DFT results

SCAN predicts that ZrCrSe4 (P2/m) has a calculated E_gap of 0.00 eV. r²SCAN gives CaGa₄O₇ (#15) (uniaxially strained by +0.5% along [010]) a calculated E_gap of 3.23 eV. LDA predicts that PdNiF₆ (#148) (spin spiral with a rotation angle of 90°) has a calculated E_gap of 0.56 eV. HSE predicts that ZrHf₃Si₃Ge (#6) has a calculated E_gap of 0.00 eV. HSE gives Ba₃CaTi₄O₁₀ (#139) a calculated E_gap of 0.00 eV. PBEsol0 gives KLuO2 (P63/mmc) (at 20 GPa) a calculated E_gap of 6.24 eV. r2SCANh predicts that paraelectric lithium tantalate has a calculated E_gap of 4.59 eV. Experiment gives LiTaO3 (R3c) a band gap of 4.7 eV. WC predicts that Mg₂PdAl (#123) (uniaxially strained by -1.2% along [100]) has a calculated E_gap of 0.00 eV. r²SCAN predicts that Sc₃InAl₂N₆ (#38) (uniaxially strained by +2.4% along [010]) has a calculated E_gap of 1.16 eV. r2SCAN+D3(BJ) gives CCl₃F₃Ge (#12) (with the lattice vectors of CCl₃F₃Si) a calculated E_gap of 5.18 eV. r²SCAN gives K₂HfHF₅ (#38) (pressurized to 8 GPa) a calculated E_gap of 5.93 eV. HSE predicts that ScSiO (#166) (with the lattice vectors of YSiO) has a calculated E_gap of 0.82 eV. HISS predicts that Zr₈Ir₅RhMn₂ (#8) has a calculated E_gap of 0.00 eV. PBEsol+DMFT predicts that Sr₂CuFeO₃S (#129) has a calculated E_gap of 1.74 eV. HSE gives SrCu (I4/mmm) a calculated E_gap of 0.00 eV. SG4 gives HfScCu2Si2 (P21/m) (-1.2% biaxial strain in the (100) plane) a calculated E_gap of 0.00 eV. HSE gives Ga₃Al₅N₇Sb (#156) a calculated E_gap of 0.00 eV. r²SCAN gives FeCo₂NiPd (#1) a calculated E_gap of 0.00 eV. r²SCAN predicts that Co₃Cu₃C₂ (#155) has a calculated E_gap of 0.00 eV. HISS gives Mn₄Rh₄CoIr₃Si₄ (#215) a calculated E_gap of 0.00 eV. N12-SX gives B20 ruthenium monosilicide (uniaxially strained by +2.4% along [110], zero transverse strain) a calculated E_gap of 0.83 eV. Measurements on unstrained RuSi (P213) find a band gap of 0.26 eV (electrical transport). HSE gives PdWS2Se2 (C2/m) a calculated E_gap of 0.00 eV. HSE gives RbKCu₄Cl₄I₂ (#6) (+4.5% biaxial strain in (100), no Poisson relaxation) a calculated E_gap of 3.34 eV. B3LYP gives β-gallium(II) selenide (#194) (uniaxially strained by +1% along [0001]) a calculated E_gap of 2.28 eV. When unstrained GaSe (P63/mmc) is measured, the band gap is 2.01 eV (295 K, photoluminescence peak). HSE gives Al4B2N4AsP (Cm) a calculated E_gap of 1.37 eV. GGA-PBEsol gives Ba₅SrTi₄O₁₄ (#38) (pressurized to 1.5 GPa) a calculated E_gap of 1.91 eV. HSE predicts that Ta₂Nb₂Cr₆CoNi (#10) has a calculated E_gap of 0.00 eV. PBEsol+DMFT predicts that Mg₂Mn₂S₃Se (#8) has a calculated E_gap of 2.55 eV. WC predicts that Pb₂Mg₃S₄Se (#160) has a calculated E_gap of 0.86 eV. GGA-PBEsol predicts that WAu₅ (#189) (+2.4% biaxial strain in (0001), no Poisson relaxation) has a calculated E_gap of 0.00 eV. SCAN predicts that NiAs-type magnesium telluride has a calculated E_gap of 1.36 eV. Experimentally, MgTe (F-43m) has a band gap of 3.5 eV (quoted in the Experimental column of Table 1). r2SCAN+D3(BJ) gives ZnB2C8N8 (P-3m1) a calculated E_gap of 5.82 eV.